{"formula": "BGa2P3", "sg": "P3m1", "case": "+1.2% strain applied along the [0001] axis", "xc": "PBEsol", "volume [Å³/atom]": 17.3}
{"formula": "intermetallic TaTi2W2Mo", "sg": "Amm2", "xc": "PBEsol", "bulk modulus [GPa]": 215}
{"formula": "Pd5InGe (palladium indium germanide)", "sg": "P4/mmm", "xc": "r2SCAN", "density of states within about 0.2 eV of the Fermi level [states/eV per atom]": 0.277}
{"formula": "Pd2B", "sg": "Pnnm", "xc": "vdW-DF-cx", "volume [Å³/atom]": 12.6, "expt.": "volume 12.47 Å³/atom (diffraction)"}
{"formula": "Al3As4B3Sb2", "sg": "P3m1", "case": "+1.5% (0001) biaxial strain", "xc": "SevenNet-l3i5+D3(BJ) (machine-learned potential)", "remark": "without LO-TO splitting", "highest zone-center phonon [cm-1]": 698}
{"formula": "Ru7Rh2", "sg": "P-31m", "xc": "MACE-MPA-0 (machine-learned potential)", "bulk modulus [GPa]": 322}
{"formula": "Rb4MgP2", "sg": "R-3m", "xc": "HISS", "remark": "without LO-TO splitting", "highest zone-center phonon [cm-1]": 484}
{"formula": "PbGe6Si", "sg": "P3m1", "xc": "PBEsol", "remark": "without LO-TO splitting", "highest zone-center phonon [cm-1]": 355}
{"formula": "ordered GaTa0.5Nb0.5O4", "sg": "Cmmm", "xc": "SevenNet-l3i5 (machine-learned potential)", "bulk modulus [GPa]": 180}
{"formula": "intermetallic Pt4AgCu5", "sg": "Pmmm", "xc": "r2SCAN", "formation energy [eV/atom]": -0.12}
{"formula": "Mg3Ga2O6 (magnesium gallium oxide)", "sg": "R3m", "xc": "r2SCAN", "lowest optical phonon at the zone centre (negative if imaginary) [cm⁻¹]": 65.73}
{"formula": "PdCuZn", "sg": "I4mm", "xc": "PBEsol", "lowest optical phonon at the zone centre (negative if imaginary) [cm⁻¹]": 165.0}
{"formula": "AlRu2B2", "sg": "P4/mbm", "xc": "vdW-DF3-opt2", "density of states within about 0.2 eV of the Fermi level [states/eV per atom]": 0.408}
{"formula": "intermetallic HgHf2Ti", "sg": "P4/mmm", "xc": "TASK", "computed band gap [eV]": 0.00}
{"formula": "CsY2TlSe4 (cesium yttrium thallium selenide)", "sg": "P-6m2", "xc": "rVV10+SOC", "computed band gap [eV]": 1.44}
{"formula": "ordered Hf0.5Zr0.5Pd2", "sg": "F-43m", "xc": "r2SCAN", "computed band gap [eV]": 0.00}
{"formula": "CaLu2Ru", "sg": "P4/mmm", "case": "on the lattice of CaY2Ru", "xc": "LDA", "density of states within about 0.2 eV of the Fermi level [states/eV per atom]": 0.725}
{"formula": "intermetallic W2Al", "sg": "P-3m1", "xc": "BEEF-vdW", "density of states within about 0.2 eV of the Fermi level [states/eV per atom]": 0.534, "mean Fermi velocity [10⁵ m/s]": 5.661, "Drude plasma energy (mean over directions) [eV]": 5.901, "Drude plasma energy (in the basal plane) [eV]": 6.158, "Drude plasma energy (along c) [eV]": 5.350, "resistivity times mean free path, ρλ (mean over directions) [10⁻¹⁶ Ω m²]": 9.392}
{"formula": "Na2SO4", "sg": "I-42m", "xc": "GLLB-SC", "computed band gap [eV]": 10.06}
{"formula": "intermetallic Mg2WAu3", "sg": "P4/mmm", "xc": "HSE06", "remark": "doubtful: it includes the strain energy of another functional's geometry", "formation energy [eV/atom]": -0.10}
{"formula": "BBrClI", "sg": "P21/m", "xc": "HSE06+D3", "computed band gap [eV]": 4.53}
{"formula": "Sc2NbZn", "sg": "P4/mmm", "xc": "HSE06", "density of states within about 0.2 eV of the Fermi level [states/eV per atom]": 0.560, "mean Fermi velocity [10⁵ m/s]": 4.115}
{"formula": "WAgGa", "sg": "P4/nmm", "xc": "PBEsol", "volume [Å³/atom]": 15.8}
{"formula": "LaAuSe2 (lanthanum gold selenide)", "sg": "Pnnm", "case": "-4.5% (010) biaxial strain", "xc": "PBEsol", "lowest optical phonon at the zone centre (negative if imaginary) [cm⁻¹]": -28.51}
{"formula": "silver gallium telluride", "sg": "I-42d", "xc": "r2SCAN", "formation energy [eV/atom]": -0.34, "expt.": "formation enthalpy -140.2 kJ/mol"}
{"formula": "ThCl4", "sg": "I41/amd", "xc": "r²SCAN+SOC", "formation energy [eV/atom]": -2.51, "expt.": "formation enthalpy -285 kcal/mol (298 K)"}
{"formula": "filled β-cristobalite-type CsN2Ta", "xc": "optB88-vdW", "remark": "doubtful", "hole mass (harmonic mean over directions) [m_e]": 0.486}
{"formula": "HgHfCl6", "sg": "R-3", "case": "+4.5% uniaxial strain along [0001], other dimensions held", "xc": "HSE06", "computed band gap [eV]": 3.28}
{"formula": "cubic spinel MgO4V2", "case": "+2% (001) biaxial strain", "xc": "r2SCAN", "remark": "not the ground state", "density [g/cm³]": 4.278, "mean distance to the nearest neighbour [Å]": 1.975, "shortest distance from Mg to its first shell of neighbours [Å]": 1.963, "longest distance from Mg to its first shell of neighbours [Å]": 1.963, "strain normal to the (001) plane [%]": -3.928, "expt.": "unstrained MgO4V2 (magnesiocoulsonite, spinel, Fd-3m): density 4.31 g/cm³ (natural mineral)"}
{"formula": "TaTiGe2Si2", "sg": "C2", "xc": "PBEsol", "longitudinal speed of sound in a polycrystal [km/s]": 6.228, "transverse speed of sound in a polycrystal [km/s]": 3.776, "elastic Debye temperature [K]": 505.7}
{"formula": "ordered Hg0.2Zn0.8Se0.4Te0.6", "sg": "R3m", "case": "+1.2% strain applied along the [11-20] axis", "xc": "r2SCAN", "volume [Å³/atom]": 27.6}
{"formula": "TiGaSi (titanium gallium silicide)", "sg": "Cmcm", "case": "-1.2% (001) biaxial strain", "xc": "r2SCAN", "longest distance from Ga to its first shell of neighbours [Å]": 3.151, "strain normal to the (001) plane [%]": 0.712}